| Compound | Symmetry | Case | experiment | Theory | Remark | Result |
|---|---|---|---|---|---|---|
| In$_{3}$Al$_{2}$N$_{4}$As | Cm | Ge incorporated on the Al sublattice (next to 1 N), sublattice concentration 1/6 | - | HSE06 | - | density of states N(E) averaged over approximately E$_{F}$ ± 0.4 eV 0.056 states/eV per atom |
| CuC$_{3}$NH$_{4}$I | - | two-dimensional structure | - | HSE06 | - | ionization energy 5.30 eV |
| TiNbAu$_{8}$ | P4/m | - | - | MS1 | doubtful: it includes the strain energy of another functional's geometry | formation energy per atom -0.26 eV/atom |
| ferroelectric lithium niobate | - | - | formation enthalpy = -1342 kJ/mol, or -2.782 eV/atom (rhombohedral, powder, 298 K, oxide melt solution calorimetry with thermochemical cycle) | SevenNet-0+D3(BJ) (machine-learned potential) | - | formation energy per atom -2.55 eV/atom |
| HfSn2PtSe8 | - | Ga substituting for Sn (site 2 of 2) in a sheet, 1 in 6 | - | r2SCAN | - | length of lattice vector a 3.734 Å; b 13.01 Å; thickness t measured between outermost atomic centres 3.535 Å; average of the 6 shortest interatomic distances from the doping site 2.688 Å; relative change in area per atom -0.554 % |
| Mg$_{2}$PbSnSe$_{4}$ | Pmm2 | - | - | PBE0-1/3 | - | calculated largest E$_{g}$ near the Fermi energy 2.083 eV; calculated energy gap between occupied and unoccupied states 2.083 eV |
| PbSnSTe | Cm | (010) surface, 10.7 Å film | - | HSE06 | - | γ$_{surf}$ 0.27 J/m2 |
| ordered Hg$_{0.125}$Zn$_{0.875}$Se$_{0.125}$Te$_{0.875}$ | Pm | neutral missing Te atom (site 2 of 7), 32-atom simulation cell | - | HSE06 | - | calculated largest E$_{g}$ near the Fermi energy 1.560 eV; calculated energy gap between occupied and unoccupied states 1.560 eV |
| Ag4SiGeSe2Te4 | Cm | - | - | r2SCAN | - | formation energy per atom -0.14 eV/atom |
| La2LuScO6 | P-6m2 | (11-20) surface, 3.8 Å film | - | r²SCAN+D3(BJ)-ATM | - | γ$_{surf}$ 1.13 J/m2 |
| tantalum disilicide | P3$_{2}$12 | Cr incorporated on the Si sublattice, sublattice concentration 1/18 | - | r2SCAN | - | length of lattice vector a 4.779 Å; unit-cell edge length c 6.610 Å; average of the 14 shortest interatomic distances from the doping site 2.845 Å; relative variation of the volume per atom 0.855 % |
| LaIrAl | Pnma | neutral Al vacancy, 24-atom cell | - | rev-vdW-DF2 | - | density of states N(E) averaged over approximately E$_{F}$ ± 0.4 eV 0.623 states/eV per atom |
| ordered InTe$_{0.25}$Se$_{0.5}$S$_{0.25}$ | Pm | Ge incorporated on the In sublattice (site 4 of 8), sublattice concentration 1/16 | - | optPBE-vdW | - | substitution energy E$_{sub}$ 1.30 eV |
| RuRhAl$_{12}$ | Amm2 | neutral Rh-on-Ru antisite, 56-atom simulation cell | - | PBEsol | - | density of states N(E) averaged over approximately E$_{F}$ ± 0.4 eV 0.334 states/eV per atom |
| IrNiGe$_{2}$ | Pmc2$_{1}$ | - | - | LDA (VWN) | - | density of states N(E) averaged over approximately E$_{F}$ ± 0.2 eV 0.319 states/eV per atom |
| ordered Ga$_{0.5}$Al$_{0.5}$BP$_{2}$ | Cm | - | - | PET-OMat-S (machine-learned potential) | - | polycrystalline shear modulus in the Voigt-Reuss-Hill approximation 76.01 GPa; Young's modulus E in the Hill approximation 185.0 GPa; Hill-averaged Poisson ratio 0.217; Vickers hardness (empirical model) 11.48 GPa; longitudinal sound speed in the polycrystalline material 8.146 km s⁻¹; polycrystalline shear wave velocity 4.898 km s⁻¹ |
| Ti$_{3}$V$_{2}$CrC$_{6}$ | C2/m | Sc incorporated on the Ti sublattice (site 1 of 2), sublattice concentration 1/6 | - | PBEsol | doubtful | maximum spin magnetic moment on a single atom 0.468 Bohr magnetons |
| La4ZnAl2 | R-3m | - | - | PBEsol | - | formation energy per atom -0.20 eV/atom |
| Fe$_{5}$Co$_{2}$Pd$_{2}$Ni | P4/mmm | - | - | SevenNet-l3i5 (machine-learned potential) | - | formation energy per atom -0.11 eV/atom |
| SrLaAuGe | F$\bar{4}$3m | - | - | PET-OMat-S (machine-learned potential) | - | lowest ω$_{opt}$(Γ) (< 0 if imaginary) 53.13 cm^-1 |
| ordered Ta$_{0.25}$Nb$_{0.75}$Ru | P4/mmm | (110) face, film thickness 4.3 Å | - | r2SCAN | - | density of states N(E) averaged over approximately E$_{F}$ ± 0.2 eV 0.926 states/eV per atom |
| CaMgLa$_{2}$ | P4/mmm | (110) face, film thickness 5.7 Å | - | MVS | doubtful | density of states N(E) averaged over approximately E$_{F}$ ± 0.2 eV 0.804 states/eV per atom |
| TiTa$_{3}$ | P4/mmm | neutral missing Ti atom, Ti-rich environment, 32 atoms per supercell | - | PET-OMAD-S (machine-learned potential) | - | formation energy 2.66 eV |
| Ga$_{2}$AlAsTe$_{3}$ | Cm | (010) face, film thickness 4.1 Å | - | r2SCAN | - | ionization energy 5.77 eV |
| HfCrAl$_{4}$ | Pmma | Sc incorporated on the Hf sublattice, Sc doping level: 12.5% | - | vdW-DF-C09 | - | density of states N(E) averaged over approximately E$_{F}$ ± 0.4 eV 0.570 states/eV per atom; spin polarisation in the vicinity of the Fermi level -8.81 %; net μ$_{spin}$ per cell 8.732 Bohr magnetons; maximum spin magnetic moment on a single atom 1.335 Bohr magnetons |
| MnNi$_{5}$Ga$_{2}$ | Fmmm | - | - | PBEsol | - | V/N 11.3 Å3/atom |
| ZrFeGa5 | P4/mmm | neutral Fe vacancy, 28-atom cell, from the pure elements | - | r2SCAN | - | formation energy 0.36 eV |
| wolframite indium tantalate | - | Mo incorporated on the Ta sublattice, sublattice concentration 1/4 | - | BEEF-vdW | - | net μ$_{spin}$ per cell 1 Bohr magnetons; maximum spin magnetic moment on a single atom 0.769 Bohr magnetons |
| Na3LiN12 | C2/m | - | - | r2SCAN | - | conduction-band effective mass 1.13 mₑ |
| CaAgF$_{4}$ | I4$_{1}$/a | - | - | SevenNet-0+D3(BJ) (machine-learned potential) | - | compression modulus 55 GPa |
| CaRhNiSi2 | I-4m2 | (100) surface, 7.9 Å film | - | MS-B86bl | doubtful: it includes the strain energy of another functional's geometry | γ$_{surf}$ 1.49 J/m2 |
| GeS2 | I-42d | Te substituting for S, 12.5% Te | undoped GeS2 (phase not stated): band gap = 3.4 eV | r2SCAN | - | calculated largest E$_{g}$ near the Fermi energy 2.022 eV; calculated energy gap between occupied and unoccupied states 2.022 eV |